Calculated properties

Rb10Li4Fe5O20 (Cmc21); r2SCAN+U; density 3.76 g/cm³; energy above competing phases 39 meV/atom
Li2HPO4·2H2O (P1); r2SCAN+rVV10; magnetic moment 0.0 μB per atom
Ba3CdTa2O9 (P-3m1); r2SCAN meta-GGA; shear modulus 74 GPa; Young's modulus 190 GPa
Ba1 Cs1 La3 S1 Sb2 Se1 Te1 (R3m); HSE06 hybrid DFT; volume 37 Å³ per atom
Ga1 K1 O4 Si1 (P63); GGA-PBE; density 3.09 g/cm³; energy above competing phases -61 meV/atom; cohesive energy 5.26 eV/atom
LiNi3B (Pm-3m); r2SCAN meta-GGA; bulk modulus 149 GPa
CsVF3 (Pm-3m); HSE06 hybrid DFT; volume 16 Å³ per atom
Ba1 S2 Zn1 (Pnma); GGA-PBE; volume 25 Å³ per atom
Cu1 S2 Sc1 (P3m1); r2SCAN meta-GGA; density 3.95 g/cm³; energy above competing phases -32 meV/atom
alpha-Fe2O3; r2SCAN+U; density 5.23 g/cm³; energy above competing phases -115 meV/atom; vs observed: density 5.3 g/cm³ (haematite, specific gravity)
La3NiSb5 (P63/mcm); r2SCAN meta-GGA; formation energy -0.9 eV per atom
H13 Th2 Zr4 (Imm2); r2SCAN meta-GGA; density 7.28 g/cm³; energy above competing phases 34 meV/atom; cohesive energy 3.99 eV/atom; states at Fermi level 0.36 per eV per atom
GdPd3 (Pm-3m); GGA-PBE; formation energy -0.8 eV per atom; vs observed: formation enthalpy -319 kJ/mol (powder, direct synthesis calorimetry)
F6 Rb1 Ta1 (R-3); HSE06 hybrid DFT; computed least direct gap 8.70 eV; density 4.40 g/cm³; energy above competing phases -60 meV/atom
V5F17 (C2/m); r2SCAN+U; computed least direct gap 0.93 eV
Al1 F8 Li1 Mg2 (Cmm2); G0W0 with the Bethe-Salpeter equation (from r2SCAN); computed optical gap by G0W0 and the Bethe-Salpeter equation 11.32 eV; energy of the lowest direct exciton by G0W0 and the Bethe-Salpeter equation 11.32 eV; computed binding energy of the exciton that the optical gap counts 1.43 eV